DFT results

When rhombohedral GaCu2Pd4Sr in R-3m, no. 166 is calculated with r2SCAN, the unscreened free-carrier plasma energy ħω_p is 4.18 eV, the minimum unscreened ħω_p over polarizations is 3.18 eV, the negative of the ratio of the real to the imaginary part of the permittivity at 633 nm is 0.45, the solar absorptance at zero transmittance is 37 %, the T_lum (film thickness 10 nm) is 33 % and the bandwidth of hyperbolic dispersion is 0.00 eV. We ran HSE06 on kappa-sodium disilicate and found that its calculated band-gap energy is 6.37 eV. We ran r2SCAN on RhIn6 in P4/mmm and found that its d_NN(Rh–In) is 2.76 Å and its nearest-neighbour spacing d(In–In) is 3.08 Å. We ran r²SCAN+SOC on cubic Zn2AgMn in Fm-3m, no. 225 and found that its manganese orbital moment m_orb for S ∥ a is 0.004 μ_B. When triclinic C15H10Br2O in P-1, no. 2 is calculated with r²SCAN+rVV10, the hole effective mass at 13° from the c axis is 1.2 m₀, the hole effective mass at 23° from the a axis is 8.6 m₀ and the m_h* (23° from b*) is 44 m₀. When rhombohedral SnCr3S8 in R-3m, no. 166 is calculated with r2SCAN, the Drude plasma frequency is 1.83 eV, the Fermi velocity v_F (rms) is 2.14 ×10⁵ m/s, the ρ·λ is 35.6 ×10⁻¹⁶ Ω m², the lowest plasma frequency ω_p is 1.54 eV, the largest principal plasma frequency is 1.95 eV and the ρλ product along the best axis is 31.8 ×10⁻¹⁶ Ω m². We ran r2SCAN on 12H-Ru2Cr2Ba6Na2O17 and found that its m_e* (DOS) is 6.6 m₀, its N_C (300 K) is 4.3e+20 cm⁻³, its energy separation to the next conduction band of the same spin is 0.00 eV, its m_h is 15 m₀, its density of states effective mass of holes is 9.9 m₀ and its N_V (300 K) is 7.8e+20 cm⁻³. We ran r2SCAN on Ba2Pt6GaAs in R-3m and found that its intensity reflection coefficient at 450 nm is 50 %, its intensity reflection coefficient at 550 nm is 48 %, its intensity reflection coefficient at 633 nm is 49 % and its intensity reflection coefficient at 650 nm is 49 %. We ran GW (G0W0 from r²SCAN) on orthorhombic yttrium oxyfluoride (YOF) in Pnma, no. 62 and found that its calculated minimum direct band gap is 7.47 eV, its Z(VBM) is 0.79, its Z_CBM is 0.87, its calculated fundamental gap including spin–orbit effects is 7.47 eV and its calculated lowest direct bandgap including spin-orbit interaction is 7.47 eV. Experiment gives YOF (R-3m) a band gap of 7.2 eV (powder). When tetragonal AgPtPdFe in P4mm, no. 99 is calculated with r2SCAN, the modulus of rigidity is 50.8 GPa, the Young's modulus is 138 GPa, the Poisson's ratio is 0.36, the calculated density is 12.8 g/cm3, the bulk modulus B is 162 GPa and the universal anisotropy is 1.3. We ran r²SCAN+rVV10 on orthorhombic SnY4Te3 in Cmmm, no. 65 and found that its worst-axis resistivity scaling figure of merit ρ_0 × λ is 22.0 ×10⁻¹⁶ Ω m². When the 193Ir Mössbauer spectrum of tetragonal Zn5IrRh2Mg2 in P4/mbm, no. 127 is calculated with r2SCAN, the isomeric shift of iridium referred to Ir metal is -1.38 mm/s. When trigonal NiSbAsO6 in P-31c, no. 163 is calculated with r²SCAN+U, the modulus of rigidity is 83.0 GPa, the Young's modulus is 212 GPa, the Poisson's ratio is 0.28, the calculated density is 6.13 g/cm3, the bulk modulus B is 150 GPa and the universal anisotropy is 0.52. When RbHg2ScF8 in P-1 is calculated with HSE06, the calculated minimum direct band gap is 4.65 eV, the calculated fundamental gap including spin–orbit effects is 4.29 eV and the calculated lowest direct bandgap including spin-orbit interaction is 4.55 eV. When Ba3NiTa2O9 in P-3m1 is calculated with r²SCAN+U, the mean Bader atomic volume of barium is 21.2 Å^3, the mean Bader atomic volume of nickel is 9.0 Å^3, the mean Bader atomic volume of tantalum is 8.9 Å^3 and the mean Bader atomic volume of oxygen is 12.6 Å^3. When WMo14Al in P4/mmm is calculated with r2SCAN, the Fermi-level DOS projected onto W 5d orbitals (per eV per W atom) is 0.26, the Fermi-level DOS projected onto Mo 4d orbitals (per eV per Mo atom) is 0.45 and the Fermi-level DOS projected onto Al 3p orbitals (per eV per Al atom) is 0.17. We ran r2SCAN on hexagonal platinum silicide (PtSi) in P6_3/mmc, no. 194 and found that its worst-axis resistivity scaling figure of merit ρ_0 × λ is 13.5 ×10⁻¹⁶ Ω m². We ran r²SCAN+U on BiFeO4 in I41md and found that its electron effective mass m* is 0.24 m₀. When tetragonal Ti2Te in I4/mmm, no. 139 is calculated with r2SCAN, the unscreened free-carrier plasma energy ħω_p is 4.31 eV, the minimum unscreened ħω_p over polarizations is 4.05 eV, the lowest plasmon frequency is 18.83 eV, the solar absorptance at zero transmittance is 46 %, the T_lum (film thickness 10 nm) is 21 % and the bandwidth of hyperbolic dispersion is 0.00 eV. We ran r²SCAN shifted to the HSE06 gap on monoclinic TiYO3Br in C2/m, no. 12 and found that its refractive index extrapolated to infinite wavelength is 2.07, its optical permittivity ε_opt is 4.28, its index of refraction at 589 nm is 2.12, its double refraction at long wavelengths is 0.074, its birefringence at 589 nm is 0.083 and its Abbe number is 28. When hexagonal Al2AgMg6 in P-62m, no. 189 is calculated with r2SCAN, the interband ε_2 at 3 eV is 6.0 and the interband ε_2 at 5 eV is 1.2. We ran r2SCAN on orthorhombic Ba2Tl2O5 in Pnma, no. 62 and found that its m_e* (DOS) is 1.8 m₀, its N_C (300 K) is 6.1e+19 cm⁻³, its energy of the next conduction band above the lowest one is 0.13 eV, its m_h is 0.64 m₀, its density of states effective mass of holes is 0.65 m₀ and its N_V (300 K) is 1.3e+19 cm⁻³. We ran r²SCAN+rVV10 on orthorhombic La3SbS6 in Cmc2_1, no. 36 and found that its dE_g/dP is -197 meV/GPa, its calculated dE_g/d ln V is 8.39 eV, its calculated logarithmic volume derivative of the minimum direct bandgap is 8.90 eV and its bulk modulus B is 42.6 GPa. When monoclinic Au2K2P2Se6 in C2/m, no. 12 is calculated with r²SCAN+rVV10, the splitting of the top two valence bands is 0.17 eV.